Calculated properties

DFT (PBEsol) predicts that the Pd_Ni defect (next to 3 Al, 1 Cu, 3 Ni and 4 Ti) in Ti₂Ni₃CuAl₂ (No. 156) (1 in 12) has a substitution energy E_sub of -0.05 eV.

DFT (LDA) predicts that the (112̄0) surface plane of LiTiTe₂ (No. 164) (9.7 Å film) (remark: doubtful: it includes the strain energy of another functional's geometry) has a specific surface energy of 0.59 J/m2.

DFT (PBEsol) predicts that MgAs2O6 (P-31m) has an E_f of -1.67 eV per atom.

DFT (PBEsol) gives B substituting for C (next to 6 Hf) in Hf2Ti3Al2C3 (R3m) (1 in 12) an electronic density of states near the Fermi level (within about 0.4 eV) of 0.361 states/eV per atom.

DFT (r2SCAN) predicts that Sr2Ag2In (P4/mbm) has an electronic density of states near the Fermi level (within about 0.2 eV) of 0.535 states/eV per atom.

DFT (PBEsol) gives Ir₂CoNi (No. 119) a bulk modulus B_0 of 327 GPa.

rVV10 predicts that galena (PbS) has a computed maximum bandgap in the neighbourhood of the Fermi energy of 0.439 eV and a computed energy gap between occupied and unoccupied states of 0.439 eV. Measurements on it find a band gap of 0.42 eV (300 K).

DFT (r2SCAN) predicts that Ca4Mg4Si3Ge (I4mm) (remark: doubtful: the gap is so narrow that the bands may be inverted) has a harmonic average of the effective mass of holes over crystal directions of 0.206 m_e.

DFT (PBEsol) predicts that Rb₂NaLiTe₂ (No. 115) has a C44 of 8.36 GPa, a VRH Poisson's ratio of 0.280, an aggregate compressional wave velocity V_P of 2.909 km/s, an isotropic aggregate V_S of 1.609 km/s and an elastic-constant Debye temperature T_D of 164.5 K.

DFT (r2SCAN) predicts that the Hf_Ta defect in TaB (No. 63) (1 in 14) has a lattice constant a of 3.285 angstrom, a b lattice parameter of 8.721 angstrom, a lattice parameter c of 3.160 angstrom, a ⟨d⟩ from the doped site to its 7 NNs of 2.453 angstrom and an atomic volume change ΔΩ/Ω_0 of 0.809 %.

PBEsol+D3(BJ) predicts that Cs2CaCl2I2 (I4/mmm) has a C13 of 6.33 GPa, a C33 of 41.43 GPa, a C44 of 1.01 GPa, a VRH Poisson's ratio of 0.358, an aggregate compressional wave velocity V_P of 2.734 km/s and an isotropic aggregate V_S of 1.285 km/s.

DFT (LDA) gives Cu2ZnGeS2Se2 (Pmn21) a computed maximum bandgap in the neighbourhood of the Fermi energy of 0.240 eV and a computed energy gap between occupied and unoccupied states of 0.240 eV. In the lab, Cu2ZnGeS2Se2 (alloy, I-4) shows a band gap of 1.69 eV (film, external quantum efficiency edge).

hybrid DFT (HSE06) predicts that a (001) thin film of HfZrCuSi₄ (about 7 Å thick (on the ordered crystal's own axes), with Ag for the outermost Cu) has a computed bandgap of 0.00 eV.

r2SCAN+SOC predicts that the (010) surface plane of ZnWO₄ (No. 14) (7.0 Å film) has a specific surface energy of 0.66 J/m2.

rVV10 gives the Si_P defect (site 2 of 2) in P₂WO₈ (No. 12) (1 in 8) (remark: doubtful: the cell isn't fully relaxed) a total magnetic moment per cell of 1 μB and a largest on-site spin moment of 0.274 μB.

DFT (r2SCAN) predicts that Ba₂Mg₃Pt₂ (No. 12) has an electronic density of states near the Fermi level (within about 0.2 eV) of 0.453 states/eV per atom.